formula & space group & case & theory & result & expt. \\
\hline
Ge2As2Te5 & P-3m1, #164 & +2.4% biaxial strain in the (0001) plane & rVV10 & a 4.326 Å; lattice parameter c 16.50 Å; density ρ 5.794 g/cm3; mean distance to the closest neighbouring atom 2.990 Å; min. Te–1NN distance 2.921 Å; first-shell Te bond distance (max.) 3.118 Å & unstrained Ge2As2Te5 (trigonal, P-3m1): a = 4.084, c = 17.01 Å, density = 6.3 g/cm³ (X-ray density) \\
RhRu3Mo2W2 & Pm, #6 & -3.6% uniaxial strain along [100] & r²SCAN & a 6.295 Å; cell parameter along the b axis 2.808 Å; lattice parameter c 6.592 Å; density ρ 13.79 g/cm3; mean distance to the closest neighbouring atom 2.663 Å; min. Mo–1NN distance 2.652 Å & - \\
PtSnS4 & P-3m1, #164 & - & PBE+D3(BJ) & a 3.614 Å; lattice parameter c 10.66 Å; density ρ 6.089 g/cm3; mean distance to the closest neighbouring atom 2.485 Å; min. Pt–1NN distance 2.401 Å; first-shell Pt bond distance (max.) 2.401 Å & - \\
YBiIn2O6 & P-3m1 & +4.5% biaxial strain in the (0001) plane & PBEsol & a 3.836 Å; lattice parameter c 11.83 Å; density ρ 6.868 g/cm3; mean distance to the closest neighbouring atom 2.156 Å; min. In–1NN distance 2.048 Å; first-shell In bond distance (max.) 2.215 Å & - \\
Sn2ZnNa6 & C2/m, #12 & - & PBEsol & a 9.976 Å; cell parameter along the b axis 5.433 Å; lattice parameter c 9.234 Å; density ρ 2.954 g/cm3; mean distance to the closest neighbouring atom 2.965 Å; β (conventional cell) 98.07 deg & a = 10.077, b = 5.473, c = 9.316 Å (single crystal, 293 K, single-crystal X-ray diffraction, on the paper's own axes) \\
Mn2MoTi & Fm-3m, #225 & - & PBE & a 5.950 Å; density ρ 8.001 g/cm3; mean distance to the closest neighbouring atom 2.576 Å & - \\
Pb4S3Se & Pmmm, #47 & -1.2% biaxial strain in the (001) plane & r²SCAN & a 4.211 Å; cell parameter along the b axis 5.956 Å; lattice parameter c 8.604 Å; density ρ 7.726 g/cm3; mean distance to the closest neighbouring atom 2.973 Å; min. S–1NN distance 2.964 Å & - \\
Na3Cl2Br & P-6m2, #187 & - & PBEsol & a 3.944 Å; lattice parameter c 10.51 Å; density ρ 2.578 g/cm3; mean distance to the closest neighbouring atom 2.848 Å; min. Cl–1NN distance 2.823 Å; first-shell Cl bond distance (max.) 2.879 Å & - \\
Sr2Lu2Mn4O11 & Cmmm & - & PBE+U & a 7.997 Å; cell parameter along the b axis 15.26 Å; lattice parameter c 3.776 Å & - \\
Ti2Si3C5 & R3m, #160 & +0.8% uniaxial strain along [1-100] & r²SCAN & a 3.188 Å; lattice parameter c 39.33 Å; density ρ 3.473 g/cm3; mean distance to the closest neighbouring atom 1.925 Å; min. C–1NN distance 1.860 Å; first-shell C bond distance (max.) 2.092 Å & - \\
Zr2CoNaF11 & C2/m, #12 & +2% uniaxial strain along [010] & PBEsol & a 9.071 Å; cell parameter along the b axis 6.847 Å; lattice parameter c 7.719 Å; density ρ 3.653 g/cm3; mean distance to the closest neighbouring atom 2.036 Å; min. F–1NN distance 1.944 Å & Zr2CoNaF11 (C2/m): a = 9.037, b = 6.7, c = 7.725 Å (diffraction, on the paper's own axes) \\
CuPt-ordered AlGaAs2 & - & -0.75% uniaxial strain along [0001] & PBEsol & a 4.029 Å; lattice parameter c 19.55 Å; density ρ 4.469 g/cm3; mean distance to the closest neighbouring atom 2.455 Å; min. As–1NN distance 2.452 Å; first-shell As bond distance (max.) 2.465 Å & - \\
Ge2Ga2O5 & P-3m1, #164 & at 1.5 GPa & rev-vdW-DF2 & a 3.093 Å; lattice parameter c 12.66 Å; density ρ 5.774 g/cm3; mean distance to the closest neighbouring atom 2.126 Å; min. O–1NN distance 1.917 Å; first-shell O bond distance (max.) 2.336 Å & - \\
cubic perovskite VSrO3 & - & at 12 GPa & PBE & a 3.790 Å; density ρ 5.689 g/cm3; mean distance to the closest neighbouring atom 2.052 Å; ⟨dNN⟩ (Sr site, 12-fold coordination) 2.680 Å & VSrO3 (cubic perovskite, Pm-3m) at ambient pressure: a = 3.842 Å (powder X-ray diffraction) \\
TmYAg2 & Fm-3m & -1.5% biaxial strain in the (111) plane & PBE & a 7.250 Å; density ρ 8.259 g/cm3; mean distance to the closest neighbouring atom 3.120 Å; min. Y–1NN distance 3.121 Å; first-shell Y bond distance (max.) 3.193 Å; out-of-plane strain ε⊥ for the (111) orientation 1.144 % & - \\
TiZrHf2O8 & P-4m2, #115 & at 6 GPa & PBE & a 3.528 Å; lattice parameter c 10.30 Å; density ρ 8.088 g/cm3; mean distance to the closest neighbouring atom 2.025 Å; min. Zr–1NN distance 2.049 Å; first-shell Zr bond distance (max.) 2.049 Å & - \\